Simulation summary

- Ba₂ZnO₃ in Immm, orthorhombic, uniaxial [100] strain of +1%: PET-OMat-S (machine-learned potential) mean atomic volume 18 Å³/atom; vs lab value: unstrained Ba2ZnO3 (C2/c): volume 17.36 Å³/atom (diffraction)
- HfZr₂Pt₄Ge₄ in Immm, orthorhombic: r2SCAN+rVV10 mean atomic volume 17 Å³/atom
- L12 Pd₃Sn: LAK mean atomic volume 17 Å³/atom; vs lab value: volume 15.61 Å³/atom (diffraction)
- Mn3Sn in Fm-3m, -1.5% uniaxial strain along [001]: rVV10 (remark: not the ground state; doubtful) mean atomic volume 14 Å³/atom; vs lab value: unstrained Mn3Sn (P63/mmc): volume 15.77 Å³/atom (diffraction)
- CuHg₂GaSe₄ in Fmm2, orthorhombic: DFT (r2SCAN) mean atomic volume 26 Å³/atom
- Sc₂GeBr₂ in R3̄m, rhombohedral: r2SCAN+D3(BJ) mean atomic volume 25 Å³/atom
- InAl₄P₄Sb in R3m, rhombohedral, biaxially strained by +3% in the (0001) plane: PET-OMAD-S (machine-learned potential) mean atomic volume 24 Å³/atom
- TiPtNi₂Ge₂ in P4mm, tetragonal: DFT (r2SCAN) mean atomic volume 14 Å³/atom
- Zn₂Cd₂S₂SeTe in Amm2, orthorhombic: DFT-PBEsol mean atomic volume 25 Å³/atom
- C₂N₂O₂Se in Pnma, orthorhombic, at a pressure of 1 GPa: r2SCAN+D3(BJ) mean atomic volume 14 Å³/atom
- In₄GaP₄Bi in R3m, rhombohedral: GFN1-xTB (tight binding) mean atomic volume 28 Å³/atom
- Sc2ZrAs3 in I4/mmm: DFT (r2SCAN) mean atomic volume 20 Å³/atom
- Nb₂WMo₄ in Fmm2, orthorhombic: DFT-PBEsol mean atomic volume 16 Å³/atom
- CdHfNbC in P2/m, monoclinic: hybrid DFT (HSE06) mean atomic volume 17 Å³/atom
- WSe₂ in P6̄m2, hexagonal, biaxially strained by +1.5% in the (0001) plane: rev-vdW-DF2 mean atomic volume 22 Å³/atom; vs lab value: unstrained WSe2 (P63/mmc): volume 20.15 Å³/atom (diffraction)
- Y₂OsPt₃Si₄ in P4̄m2, tetragonal: hybrid DFT (HSE06) mean atomic volume 17 Å³/atom